fcc aluminum, substitutional silicon impurity (Si_Al), substituted fraction x = 1/27 by WC -> electronic density of states near the Fermi level (within about 0.4 eV) 0.428 states/eV per atom
Ta2V2C3N (Fmm2) by GGA-PBE -> electronic density of states near the Fermi level (within about 0.4 eV) 0.790 states/eV per atom, enthalpy of mixing ΔH_mix from the Pmm2 end members TaVN2 and TaVC2 1.881 meV/atom
fcc palladium, substitutional gold impurity (Au_Pd), substituted fraction x = 1/27 by GGA-PBE (remark: doubtful) -> electronic density of states near the Fermi level (within about 0.4 eV) 1.518 states/eV per atom
CaRh2 (Fd-3m, no. 227) by GGA-PBEsol -> electronic density of states near the Fermi level (within about 0.4 eV) 1.074 states/eV per atom
HfWN (P31m, no. 157) by r²SCAN -> electronic density of states near the Fermi level (within about 0.4 eV) 0.297 states/eV per atom
WIrO4 (P21/c, no. 14) by r²SCAN -> electronic density of states near the Fermi level (within about 0.4 eV) 0.382 states/eV per atom
Si7C (Amm2, no. 38) by GGA-PBE -> electronic density of states near the Fermi level (within about 0.4 eV) 0.110 states/eV per atom
TiRuNiAl (P4mm, no. 99), scandium-on-titanium substitution (Sc_Ti), 25% Sc-doped by RPBE -> electronic density of states near the Fermi level (within about 0.4 eV) 0.390 states/eV per atom
Ag3AuCd4Sb4 (P-43m, no. 215) by LDA (remark: doubtful) -> electronic density of states near the Fermi level (within about 0.4 eV) 0.345 states/eV per atom
ScNbSi (Fmmm), Al substituting for Si, 25% Al by r²SCAN -> electronic density of states near the Fermi level (within about 0.4 eV) 0.664 states/eV per atom
Cs2CuF6 (Fm-3m, no. 225), rubidium-on-cesium substitution (Rb_Cs), 12.5% Rb-doped by LDA (remark: doubtful: the average over energy may be far from the value at the Fermi level itself, and can even change the other way) -> electronic density of states near the Fermi level (within about 0.4 eV) 0.490 states/eV per atom
ordered Al0.5Ga0.5P (P4/mmm, no. 123), neutral phosphorus interstitial (P_i), calculated in a cell of 32 atoms by GGA-PBE -> electronic density of states near the Fermi level (within about 0.4 eV) 0.292 states/eV per atom
ordered Ge0.125Si0.875 (R3, no. 146), neutral germanium interstitial (Ge_i), calculated in a cell of 32 atoms by r2SCAN+rVV10 -> electronic density of states near the Fermi level (within about 0.4 eV) 0.191 states/eV per atom
PdPtTe2 (Pmmm, no. 47) by GGA-PBEsol -> electronic density of states near the Fermi level (within about 0.4 eV) 0.229 states/eV per atom
HfTaC2 (P4/mmm, no. 123) by BLYP -> electronic density of states near the Fermi level (within about 0.4 eV) 0.279 states/eV per atom
PtCoO2 (R-3m, no. 166), gallium-on-cobalt substitution (Ga_Co), substituted fraction x = 1/7 by r²SCAN -> electronic density of states near the Fermi level (within about 0.4 eV) 0.183 states/eV per atom
infinite-layer SrFeO2 by r²SCAN -> electronic density of states near the Fermi level (within about 0.4 eV) 0.261 states/eV per atom, near-EF spin polarization -57.67 %, maximum atom-resolved spin moment 3.324 Bohr magnetons [lab value: ordered moment = 3.6 μB (for Fe, at 10 K, by neutron diffraction, on a powder)]
NbSSe (P-6m2, no. 187), bismuth-on-selenium substitution (Bi_Se), substituted fraction x = 1/8 by GFN1-xTB (tight binding) (remark: doubtful: the cells may differ in a second way, such as a distortion that only some of them made, so their differences needn't come from the stated change) -> electronic density of states near the Fermi level (within about 0.4 eV) 0.742 states/eV per atom
C15b ZrNi5, titanium-on-zirconium substitution (Ti_Zr), substituted fraction x = 1/4 by GGA-PBE (remark: doubtful) -> electronic density of states near the Fermi level (within about 0.4 eV) 1.146 states/eV per atom, near-EF spin polarization -16.01 %, net μ_spin per cell 1.948 Bohr magnetons
Zr4Co7Si6 (Im-3m) by SCAN (remark: doubtful) -> electronic density of states near the Fermi level (within about 0.4 eV) 0.330 states/eV per atom
ordered SnSi1.5Ge0.5C2 (Cm, no. 8) by optB88-vdW -> electronic density of states near the Fermi level (within about 0.4 eV) 0.088 states/eV per atom
IrCu (P4/mmm, no. 123) by r²SCAN -> electronic density of states near the Fermi level (within about 0.4 eV) 1.317 states/eV per atom
HfC (hafnium carbide) (I4/mmm, no. 139), with +1% equibiaxial strain applied parallel to (001) by optB86b-vdW -> electronic density of states near the Fermi level (within about 0.4 eV) 0.140 states/eV per atom
MnP-type platinum monogermanide by WC -> electronic density of states near the Fermi level (within about 0.4 eV) 0.271 states/eV per atom